[PBEsol] rutile germanium dioxide (P42/mnm), P = 3 GPa: cell volume per atom = 9.3 Å3/atom [expt.: GeO2 (P42/mnm) at ambient pressure: volume = 9.20 Å³/atom (diffraction)]